Calculated properties

GeSiSn2 [Pmm2]
functional: PET-MAD-S 1.6 (machine-learned potential)
bulk modulus K: 53 GPa

B2 CaTl, +3.38% shear deformation between [001] and [110]
functional: r2SCAN
softest optical mode frequency at q = 0 (negative if unstable): 121.5 cm-1

NiAs-type molybdenum mononitride, +0.75% equibiaxial strain in (0001)
functional: r2SCAN
DOS near EF (about ±0.2 eV): 0.461 states/eV per atom
mean magnitude of the group velocity on the Fermi surface: 7.129 10⁵ m/s
elastic strain energy: 2.274 meV/atom
average of the two in-plane principal stresses (tension taken as positive): 4.889 GPa

AsIn3NP [P3m1]
functional: PET-OMAD-S (machine-learned potential)
remark: without LO-TO splitting
highest phonon wavenumber at q = 0 (without LO–TO splitting): 482 cm-1

Al4Tb [Imma], -1% equibiaxial strain in (001)
functional: PBEsol
V/N: 18.2 Å³ per atom

MnS2Zn [Cm], -1.5% equibiaxial strain in (010)
functional: PBEsol
lattice parameter along the a axis: 6.390 angstrom
b-axis lattice constant: 3.868 angstrom
c-axis lattice parameter: 6.569 angstrom
crystal density: 3.984 g/cm^3
nearest-neighbor distance averaged over all atoms: 2.291 angstrom
shortest Mn–X distance (X in the first shell): 2.282 angstrom

4H-zinc sulfide, -0.8% equibiaxial strain in (0001)
functional: PBEsol
V/N: 19.0 Å³ per atom
observed: unstrained ZnS (4-layer polytype, P63mc): volume = 19.81 Å³/atom (diffraction)

Hf4N5Zr [Immm], +1.5% biaxial strain in (001), no Poisson relaxation
functional: PBEsol
DOS near EF (about ±0.2 eV): 0.293 states/eV per atom
elastic strain energy: 10.07 meV/atom
average of the two in-plane principal stresses (tension taken as positive): 9.376 GPa

WMo2N3 [P-6m2]
functional: PET-OMat-S (machine-learned potential)
E_form: -0.35 eV/atom

GaInS2 [P-6m2], -3% uniaxial strain parallel to [0001]
functional: HSE06@PBE
calculated band gap Eg: 1.60 eV

Co2Nb2NiO8 [C2/c]
functional: r2SCAN
calculated band gap on the k-point mesh, which may exceed the true gap (0 if below 0.1 eV): 1.22 eV

KNbSe3 [R3m]
functional: PBE
V/N: 28.2 Å³ per atom

NbMo2ReS8 [P-6m2], -0.5% biaxial strain in the (0001) plane
functional: PBE+D3(BJ)
DOS near EF (about ±0.4 eV): 0.399 states/eV per atom
spin polarization around the Fermi energy: 8.80 %
maximum spin magnetic moment on a single atom: 0.339 μ_B
elastic strain energy: 0.793 meV/atom
average of the two in-plane principal stresses (tension taken as positive): -1.118 GPa

GeSb2Te4, sheet, +2% biaxial strain in its plane
functional: PBE
elastic strain energy: 5.329 meV/atom
avg. in-plane σ2D (tension > 0): 1.992 N/m

In3PAs2 [Imm2]
functional: PBEsol
bulk modulus K: 59 GPa

MgS2Sr [R-3m], +1% uniaxial strain parallel to [11-20]
functional: PET-MAD-S 1.6 (machine-learned potential)
elastic strain energy: 0.529 meV/atom
uniaxial stress (+ tensile, − compressive): 0.792 GPa